Simulation summary

Compound; Symmetry; System; Method; Remark; Result; lab value
wurtzite AlN with 16.7% Lu on the cation sublattice; -; (0001) film at +3% biaxial strain, one quasi-random Al40Lu8N48 cell; DFT-r2SCAN; not checked against measurements; "a 3.308 Å; lattice constant c 4.925 Å"; -
sphalerite-type AlN with Sr and Sn occupying 16.7% and 16.7% of the cation sublattice, respectively; -; stress-free, one quasi-random Al32Sr8Sn8N48 cell; DFT-PBEsol; not checked against measurements; a 4.648 Å; -
(Mg, Sn) co-doped layered hexagonal AlN with 12.5% Mg and 12.5% Sn on the cation sites, layers held flat; -; stress-free, one quasi-random Al36Mg6Sn6N48 cell; DFT-PBEsol; not checked against measurements; "a 3.378 Å; lattice constant c 4.297 Å"; -
Ba-doped polar orthorhombic HfO2 (Pca2₁) with Ba on 6.25% of cation sites and charge-compensating vacancies on 3.12% of O sites; -; (001) film at +2% biaxial strain, one quasi-random Hf30Ba2O62 cell; DFT-PBEsol; not checked against measurements; "a 5.379 Å; b 5.117 Å; lattice constant c 5.045 Å"; -
Sc-doped layered hexagonal GaN (33.3% of cation sites, layers held flat); -; clamped to the wurtzite phase's (0001) plane at -3% biaxial strain, one quasi-random Ga32Sc16N48 cell; r2SCAN+rVV10; not checked against measurements; "a 3.200 Å; lattice constant c 5.607 Å"; -
wurtzite GaN with 4.17% B on the cation sublattice; -; (0001) film at 0% biaxial strain, one quasi-random Ga46B2N48 cell; DFT (LDA); not checked against measurements; "a 3.127 Å; lattice constant c 5.100 Å"; -
layered hexagonal (held flat) GaN with Y on 16.7% of the cation sites; -; clamped to the wurtzite phase's (0001) plane at +2% biaxial strain, one quasi-random Ga40Y8N48 cell; DFT (LDA); not checked against measurements; "a 3.322 Å; lattice constant c 4.849 Å"; -
Fe-doped polar orthorhombic ZrO2 (Pca2₁) with Fe on 6.25% of cation sites and charge-compensating vacancies on 1.56% of O sites; -; stress-free, one quasi-random Zr30Fe2O63 cell; DFT (LDA); not checked against measurements; "a 5.198 Å; b 5.003 Å; lattice constant c 5.030 Å"; -
wurtzite AlN with 8.33% B on the cation sublattice; -; (0001) film at 0% biaxial strain, one quasi-random Al44B4N48 cell; DFT (LDA); not checked against measurements; "a 3.046 Å; lattice constant c 4.876 Å"; -
cation-codoped polar orthorhombic HfO2 containing Lu (3.12% of cation sites) and Nb (3.12% of cation sites); -; stress-free, one quasi-random Hf30LuNbO64 cell; DFT (LDA); not checked against measurements; "a 5.184 Å; b 4.979 Å; lattice constant c 5.000 Å"; -
layered hexagonal (held flat) Ga0.75Sc0.25N with Al on 50% of the cation sites; -; stress-free, one quasi-random Al24Sc12Ga12N48 cell; r2SCAN+rVV10; -; "a 3.402 Å; lattice constant c 4.346 Å"; -
polar o-Hf0.5Zr0.5O2 with 6.25% of the cations replaced by Ti; -; stress-free, one quasi-random Hf15Zr15Ti2O64 cell; DFT-r2SCAN; not checked against measurements; "a 5.265 Å; b 5.031 Å; lattice constant c 5.066 Å"; -
ZrGa2-type Al2Ti; -; with the a axis shorter than b; DFT-r2SCAN; -; "lattice constant a 3.9137 Å; lattice constant b 12.0748 Å; lattice parameter c 3.9914 Å"; a = 3.959, b = 12.094, c = 4.032 Å (diffraction, on the paper's own axes)
layered hexagonal AlN, held flat, with Ge substituted on 6.25% of cation sites and 2.08% of cation sites left vacant for charge compensation; -; stress-free, one quasi-random Al44Ge3N48 cell; DFT-r2SCAN; not checked against measurements; "a 3.292 Å; lattice constant c 4.168 Å"; -
BaCuBi; P6_3/mmc, hexagonal; -; DFT-r2SCAN; without dispersion, so weakly bound layers or chains may lie too far apart; "lattice constant a 4.718 Å; lattice parameter c 9.618 Å"; a = 4.726, c = 9.438 Å (diffraction)
rock salt AlN with Mg on 12.5% of the cation sites and Zr on 12.5% of the cation sites; -; stress-free, one quasi-random Al36Mg6Zr6N48 cell; DFT-r2SCAN; not checked against measurements; a 4.172 Å; -
(Y, Al) co-substituted perovskite CaTiO3 (6 Y on Ca sites and 6 Al on Ti sites per 8 formula units); -; one quasi-random cell, stress-free, space group Pm, pseudocubic axes a ≤ b ≤ c; r2SCAN+rVV10; not checked against measurements; "lattice constant a 3.712 Å; lattice constant b 3.729 Å; lattice parameter c 3.737 Å; formula-unit volume 51.71 Å3"; -
(21-30) 180° domain wall in wurtzite Al0.870Sc0.130N; -; an IDB* with a kink every 2½ cells, whose step moves those kinks, one random arrangement of 216 sites; r2SCAN+rVV10; -; "a-axis lattice constant of the single-domain state 3.160 Å; c-axis lattice parameter (single domain) 5.003 Å"; -
Sr-Hf co-doped wurtzite GaN with 12.5% Sr and 12.5% Hf on the cation sites; -; stress-free, one quasi-random Ga36Sr6Hf6N48 cell; DFT-HSE06; not checked against measurements; "a 3.339 Å; lattice constant c 5.319 Å"; -
Ca-doped polar orthorhombic ZrO2 (Pca2₁) with Ca on 3.12% of cation sites and charge-compensating vacancies on 1.56% of O sites; -; (111) film at +2% biaxial strain, one quasi-random Zr31CaO63 cell; DFT (LDA); not checked against measurements; "a 5.250 Å; b 5.063 Å; lattice constant c 5.079 Å"; -
rock salt Ga0.75Sc0.25N with Y on 16.7% of the cation sites; -; stress-free, one quasi-random Ga28Sc12Y8N48 cell; DFT-r2SCAN; not checked against measurements; a 4.459 Å; -
zinc blende AlN with Zn on 16.7% of the cation sites and Hf on 16.7% of the cation sites; -; stress-free, one quasi-random Al32Zn8Hf8N48 cell; DFT-r2SCAN; not checked against measurements; a 4.500 Å; -
In-doped layered hexagonal AlN (33.3% of cation sites, layers held flat); -; stress-free, one quasi-random Al32In16N48 cell; DFT-PBEsol; not checked against measurements; "a 3.433 Å; lattice constant c 4.497 Å"; -
La-doped layered hexagonal GaN (16.7% of cation sites, layers held flat); -; clamped to the wurtzite phase's (0001) plane at +1% biaxial strain, one quasi-random Ga40La8N48 cell; DFT-r2SCAN; not checked against measurements; "a 3.355 Å; lattice constant c 5.422 Å"; -
SrNi3Ge2; P63/mmc; -; DFT-r2SCAN; -; "lattice constant a 4.0154 Å; lattice parameter c 14.2487 Å"; -
NaCl-type ZnO with Ca substituting 8.33% of the cations; -; stress-free, one quasi-random Zn44Ca4O48 cell; DFT-PBEsol; not checked against measurements; a 4.307 Å; -
Sr-doped polar orthorhombic ZrO2 (Pca2₁) with Sr on 3.12% of cation sites and charge-compensating vacancies on 1.56% of O sites; -; (111) film at -1% biaxial strain, one quasi-random Zr31SrO63 cell; r2SCAN+rVV10; not checked against measurements; "a 5.259 Å; b 5.048 Å; lattice constant c 5.088 Å"; -
Ca-Hf co-doped wurtzite Al0.75Sc0.25N with 2.08% Ca and 2.08% Hf on the cation sites; -; stress-free, one quasi-random Al34Sc12HfCaN48 cell; r2SCAN+rVV10; not checked against measurements; "a 3.243 Å; lattice constant c 5.020 Å"; -
NbNiP; Pnma, orthorhombic; axes b < a < c; DFT-r2SCAN; -; "lattice constant a 6.115 Å; lattice constant b 3.577 Å; lattice parameter c 7.056 Å"; -
layered perovskite Sr2TiO4 (Ruddlesden-Popper) with 2 La in place of Sr and 2 Sc in place of Ti for every 4 formula units; -; lowest arrangement found, stress-free, space group Pc, the ideal Ruddlesden-Popper cell's axes a ≤ b; r2SCAN+rVV10; not checked against measurements; "lattice constant a 3.964 Å; lattice constant b 3.964 Å; lattice parameter c 12.525 Å; formula-unit volume 98.38 Å3; average inter-octahedral bond angle at the shared anions 172.0 deg; largest departure of a unit-cell angle from 90° 0.4 deg"; -
NbPd2; Immm, orthorhombic; axes a < b < c; RPBE; -; "lattice constant a 2.873 Å; lattice constant b 3.971 Å; lattice parameter c 8.530 Å"; -
zinc blende GaN with Mg on 6.25% of the cation sites and compensating vacancies on 2.08% of the N sites; -; stress-free, one quasi-random Ga45Mg3N47 cell; r2SCAN+rVV10; not checked against measurements; a 4.511 Å; -